Simulation summary

When TlCr5Se8 [C2/m] is calculated with BLYP, the cell volume per atom is 23.4 Å³/atom. In experiments on TlCr5Se8 (C2/m), the volume is 20.76 Å³/atom (diffraction). When B2 LaAg is calculated with revPBE+D3, the cell volume per atom is 26.3 Å³/atom. When it is measured, the volume is 26.58 Å³/atom (diffraction). When Nb₂AlC MAX phase is calculated with BEEF-vdW, the cell volume per atom is 14.7 Å³/atom. When 1:2 ordered perovskite Ba₃MgTa₂O₉ is calculated with SCAN, the cell volume per atom is 13.6 Å³/atom. When it is measured, the volume is 13.65 Å³/atom (diffraction). We ran r²SCAN0 on Cs₃Sb₂I₉ [P3̄m1] and found that its cell volume per atom is 47.1 Å³/atom. Measurements on Cs3Sb2I9 (P-3m1) find a volume of 45.73 Å³/atom (diffraction). When α-Mg₃Bi₂ [P3̄m1] is calculated with BEEF-vdW, the cell volume per atom is 29.4 Å³/atom. We ran vdW-DF-cx on Th₇Rh₃ [P6₃mc] and found that its cell volume per atom is 26.4 Å³/atom. In the lab, it shows a volume of 27.40 Å³/atom (diffraction). We ran r²SCANh on TiMn₂ Laves phase and found that its cell volume per atom is 15.6 Å³/atom. Experimentally, it has a volume of 13.38 Å³/atom (diffraction). We ran PBE on ε-FeSi [P2₁3] and found that its cell volume per atom is 11.0 Å³/atom. We ran HSE06 on monoclinic WO3 [P21/c] and found that its cell volume per atom is 13.9 Å³/atom. Experimentally, it has a volume of 13.24 Å³/atom (diffraction). We ran r²SCAN on Ni₂ZrAl [Fm3̄m] and found that its cell volume per atom is 14.1 Å³/atom. We ran vdW-DF3-opt2 on NaSb [P2₁/c] and found that its cell volume per atom is 29.3 Å³/atom. When it is measured, the volume is 29.80 Å³/atom (diffraction). We ran OFR2 on cubic GaAs and found that its cell volume per atom is 22.5 Å³/atom. In the lab, it shows a volume of 22.59 Å³/atom (diffraction). When B2 HoRh is calculated with PBE+D3, the cell volume per atom is 19.1 Å³/atom. In the lab, it shows a volume of 19.44 Å³/atom (diffraction). We ran PBEsol on C14 ScFe₂ and found that its cell volume per atom is 13.3 Å³/atom. Experimentally, ScFe2 (Fd-3m) has a volume of 14.53 Å³/atom (diffraction). When rock-salt EuSe [Fm-3m] is calculated with r²SCANh, the cell volume per atom is 29.4 Å³/atom. Measurements on it find a volume of 29.66 Å³/atom (diffraction).